ilmenite sodium antimonate (#148) was studied in PBEsol, where its atomic volume equals 13.2 A^3/atom. In the lab, it shows a volume of 12.92 Å³/atom (diffraction).
Tiᵢ⁰ in 1T-titanium disulfide (#164) (under +1.5% of biaxial strain in the (0001) plane, 27-atom cell, Ti-rich) was studied in SevenNet-l3i5 (machine-learned potential) (remark: doubtful: it includes the strain energy of another functional's geometry), where its E_f equals -2.83 eV.
A sheet of 2H-gallium(II) sulfide (1 layer) was studied in r²SCAN+D3(BJ), where its computed VBM–CBM gap equals 2.84 eV. Experiment gives GaS (2H hexagonal, P63/mmc) a band gap of 2.7 eV (few layers, 5 layers, spectroscopic imaging ellipsometry).
Within PBE, V_O⁰ (site 4 of 5) in Zn₄MgO₅ (#160) (30-atom cell, from the pure elements) is found to have an E_f of 3.70 eV.
V_N⁰ in ZrHfCN (#160) (28-atom cell) was studied in PBEsol, where its density of states N(E) averaged over approximately EF ± 0.4 eV equals 0.233 states/eV per atom.
The (11-20) face of strontium cerate (#156) (3.9 Å film) was studied in HSE06, where its computed smallest direct gap equals 3.824 eV.
Within PBE, In₂Sc₃YN₆ (#25) is found to have a unit-cell parameter a of 3.298 Å, a unit cell dimension b of 4.670 Å and a cell length c of 9.818 Å.
Within r2SCAN, a neutral Al vacancy (site 1 of 2) in ScGaAl2O6 (R3) (40-atom cell) is found to have a mean outward relaxation of the nearest neighbours around the defect of 0.180 Å and a largest atomic shift in the host crystal of 0.263 Å.
A sheet of MoTaSe₄ (#12) (2 layers) was studied in PBE+D3(BJ), where its energy of cleavage equals 0.62 J m-2.
inverse spinel Cd2SnO4 (Imma) was studied in PBEsol, where its atomic volume equals 14.1 A^3/atom. When Cd2SnO4 (Pbam) is measured, the volume is 12.51 Å³/atom (diffraction).
The (001) surface of Mg2ZnO3 (Immm) (4.5 Å film) was studied in LDA (remark: doubtful: it includes the strain energy of another functional's geometry), where its E_surf equals 2.50 J m-2.
Within PBEsol, the (11-20) surface of AuGaPAs (R3m) (3.9 Å film) is found to have a computed VBM–CBM gap of 0.00 eV.
Within PBEsol, Ta_Sn in SnSiO₄ (#4) (1 in 4) is found to have a net spin magnetisation per cell of 0.925 Bohr magnetons and a maximum local spin moment of 0.254 Bohr magnetons.
Within PET-OMat-S (machine-learned potential), Ag_Cu in ZnCuS₂ (#156) (under +2% of biaxial strain in the (0001) plane, 1 in 9) is found to have a ΔE_sub of 0.54 eV.
A neutral Zr vacancy in Hf2ZrCN2 (Imm2) (30-atom cell, from the pure elements) was studied in PET-MAD-S 1.6 (machine-learned potential), where its E_f equals 3.78 eV.
Within r2SCAN, Ti_Ta⁰ in Re₂TaTi (#225) (32-atom cell, from the pure elements) is found to have an E_f of 0.23 eV.